At the r²SCAN level, the (10-10) surface of GaN (P6cc) shows a valence band maximum below the vacuum level of 5.82 eV. Experimentally, GaN (P63mc) has an ionisation energy of 7.5 eV (p-type; sum of electron affinity and band gap).
According to HSE, KHgPdAlS4 (I-4) has an E_form of -0.81 eV per atom.
According to the study of doping limits (r2SCAN+rVV10, against HSE06's band edges), In3SbAsP (Cm) has an E_C − E_F at the n-type doping limit of -0.84 eV.
At the GGA-PBEsol level, Nb2InC (R-3m) shows a theoretical density of 8.13 g/cm³, a decomposition energy ΔE_d (compound minus competing phases) of 63 meV per atom and a total DOS at the Fermi energy of 0.46 per eV per atom. In experiments on Nb2InC (P63/mmc), the density is 8.3 g/cm³.
At the r²SCAN level, a (1 0 0)-oriented surface of paracostibite (CoSbS) (no spin) shows a specific surface energy of 1.08 J m⁻².
At the r2SCANh level, ZnSc2O4 (Fd-3m) shows a volume of 11.8 Å^3/atom.
At the r2SCANh level, CuGa15As15I (Cm) shows a computed bandgap energy of 0.99 eV.
At the RPBE level, OsIr2 (0 3 1) (Immm) shows a N adsorption energy (RPBE) of -0.49 eV, an O adsorption energy (RPBE) of 0.33 eV and a RPBE adsorption energy of N relative to that of O of -0.82 eV.
According to r²SCAN, Zr4SiCN4 (01-15) (R3m) has a specific surface energy of 2.22 J m⁻².
At the r2SCAN+rVV10 level, MgRh2Si (Fm-3m) shows a theoretical density of 8.20 g/cm³, a decomposition energy ΔE_d (compound minus competing phases) of -14 meV per atom, an E_coh per atom of 5.37 eV per atom and a total DOS at the Fermi energy of 0.23 per eV per atom.
According to r2SCAN+rVV10, W3Te2Se4 (P3m1) has a magnetization M of 0.00 Bohr magnetons per atom.
According to r²SCAN, SmBO3 (C2/c) has a volume of 12.7 Å^3/atom. When SmBO3 (P1) is measured, the volume is 11.80 Å³/atom (diffraction).